DFT results

crystal  space group  system  functional  volume per atom [Å^3/atom]  experiment
TiPtTe4  P2/m  -  PBE+D3(BJ)  25.5  -
CdCuPF  P-6m2  -  PET-MAD-S 1.6 (machine-learned potential)  17.4  -
6H-carborundum  -  P63mc before relaxation  PBEsol  10.4  volume 10.36 Å³/atom (6-layer polytype, diffraction)
FeCuBaYO5  P4mm, No. 99  (001) plane strained biaxially by -2.4%  PBEsol  12.3  -
elemental silicon  Pm-3m, No. 221  -  PBEsol  15.9  Si (Fd-3m): volume 20.02 Å³/atom (298 K, diffraction)
Fe2Co2PtNi3  P4mm  -1% uniaxial strain along [001]  EAM (force field)  11.4  -
TiZr2HfO8  I-42m, No. 121  -  PBEsol  10.8  -
AlNaAsI  Fmmm, No. 69  (010) plane strained biaxially by -1%  MACE-MPA-0+D3(BJ) (machine-learned potential)  25.5  -
cubic strontium zirconium oxide  -  -  PBE  14.6  SrZrO3 (Pnma): volume 13.79 Å³/atom (diffraction)
caesium platinide  P63/mmc, No. 194  -  PBE  40.6  -
zinc germanium dinitride  P-6m2, No. 187  -  rev-vdW-DF2  13.2  ZnGeN2 (Pna21): volume 11.40 Å³/atom (diffraction)
cubic perovskite yttrium monoaluminate  -  -  PBE  10.2  YAlO3 (P63/mmc): volume 12.34 Å³/atom (diffraction)